With HSE12, we obtain for CuPb2S3 (Immm) a cell volume per atom of 23 Å³/atom.

Calculations on Zn3Mg3S2Se4 (Cm) with vdW-DF2 yield a cell volume per atom of 25 Å³/atom.

Measurements on unstrained TiSi2 (Fddd) find a volume of 14.14 Å³/atom (diffraction). Calculations on C49 titanium disilicide (+2% (100) biaxial strain) with SevenNet-0 (machine-learned potential) yield a cell volume per atom of 15 Å³/atom.

With DFT-HSE06, we obtain for CaSrBr2 (R-3m) ([1-100] axis strained uniaxially by -3%) a cell volume per atom of 43 Å³/atom.

Calculations on CdHg2ZnS4 (I-42m) with DFT-r2SCAN yield a cell volume per atom of 24 Å³/atom.

With HSEsol+SOC, we obtain for SnSi3Ge2N8 (Pm) a cell volume per atom of 12 Å³/atom.

Calculations on Rh2TaMg (P4/mmm) with PET-OMat-S (machine-learned potential) yield a cell volume per atom of 16 Å³/atom.

Calculations on Y2SSe2 (Immm) with PET-OMAD-S (machine-learned potential) yield a cell volume per atom of 27 Å³/atom.